Calculated properties

CoPdF₄ (Cmmm, no. 65)
functional: PBE
remark: doubtful
length of lattice vector c: 3.251 Å

lithium niobate (R3m, no. 160)
functional: LDA
volume: 12.0 Å3/atom
experimental value: LiNbO3 (R3c): volume = 10.62 Å³/atom (293 K, diffraction)

HgZn3Se2Te2 (Pmm2), +1.5% uniaxial strain along [100], other dimensions held
functional: PBEsol+D3(BJ)
harmonic average of the effective mass of holes over crystal directions: 0.097 m_e

BaEuTi₂O₆ (P4/mmm, no. 123)
functional: PBEsol
magnetization M: 0.68 Bohr magnetons per atom

CoTe2, sheet, -1% biaxial strain in its plane
functional: AM05
electronic density of states near the Fermi level (within about 0.2 eV): 0.678 states/eV per atom
elastic strain energy: 1.514 meV atom⁻¹
average in-plane stress σ2D (+ tensile, − compressive): -0.663 N/m

YPb₃ (Pm-3m, no. 221)
functional: PBEsol
mean ρ0 × λ over crystal directions: 10.09 10⁻¹⁶ Ω m²
ν_VRH: 0.395
longitudinal sound speed in the polycrystalline material: 2.634 km s⁻¹
S-wave velocity of the polycrystalline material: 1.099 km s⁻¹
Debye temperature from elastic constants: 122.2 K

ordered In₀.₅Ga₀.₅AlO₃ (R3, no. 146), (0001) biaxial strain, ε = +1.6%
functional: PBE
remark: doubtful
harmonic average of the effective mass of holes over crystal directions: 1.862 m_e

Cd2Sn2SSe3 (R3m)
functional: PET-MAD-S 1.6 (machine-learned potential)
formation energy per atom: -0.54 eV per atom

simple cubic bismuth
functional: r2SCAN
volume: 34.5 Å3/atom
experimental value: Bi (R-3m): volume = 35.39 Å³/atom (diffraction)

Ti₄CrN₅ (I4/m, no. 87)
functional: LAK
electronic density of states near the Fermi level (within about 0.2 eV): 0.421 states/eV per atom
near-EF spin polarization: 6.46 %
largest single-site spin moment (m_max): 2.585 μB

γ-sodium ferrite, initialized in the P41212 phase
functional: PBEsol
remark: not the ground state
largest single-site spin moment (m_max): 3.585 μB
experimental value: NaFeO2 (β, Pna21): ordered moment = 4.2 μB (for Fe, 290 K)

β-Sn (I41/amd)
functional: vdW-DF
calculated band-gap energy: 0.00 eV
experimental value: band gap = 0 eV (a metal, no gap)

NiW₂ (Fm-3m, no. 225)
functional: LAK
volume: 16.4 Å3/atom

Si₇C (P3m1, no. 156), uniaxial strain ε = +1.6% along [11-20]
functional: PBE
average lateral strain: -0.359 %

Zr₂TiSe₆ (P-3m1, no. 164)
functional: optB88-vdW
formation energy per atom: -1.31 eV per atom

ordered LiTa₀.₅Nb₀.₅O₃ (R-3, no. 148), P = 8 GPa
functional: PBE
remark: doubtful
harmonic average of the effective mass of holes over crystal directions: 1.673 m_e

h-BN (P63/mmc), -2% uniaxial strain along [11-20]
functional: HSE06@PBE
calculated minimum vertical band gap: 4.902 eV
experimental value: BN (hexagonal layered, P63/mmc): smallest direct gap = 6.36 eV (film, 300 K, photocurrent excitation spectroscopy)

La₂CoSnO₆ (P4/mmm, no. 123), P = 3 GPa
functional: PBEsol
volumetric strain: -1.614 %

InAlTe₃ (P6₃/mmc, no. 194), P = 6 GPa
functional: PBE
calculated band-gap energy: 0.00 eV

CaIrO3-type sodium magnesium fluoride, relaxed from Cmc2_1
functional: r2SCAN
S-wave velocity of the polycrystalline material: 3.480 km s⁻¹
Debye temperature from elastic constants: 520.0 K

3R-WS2 (R3m), at 4.5 GPa
functional: GW (G0W0@PBE)
calculated minimum vertical band gap: 2.393 eV
experimental value: WS2 (3R, R3m) at ambient pressure: smallest direct gap = 2.06 eV (77 K, A exciton transition energy, exciton binding not added)

TaWMo₂Si₈ (Cmm2, no. 35)
functional: LDA
calculated band-gap energy: 0.00 eV

ordered Hf₀.₅Zr₀.₅O₂ (P-4m2, no. 115), P = 2 GPa
functional: PBE
volumetric strain: -1.161 %

HfTi₈ (Amm2, no. 38)
functional: PBEsol
volume: 16.9 Å3/atom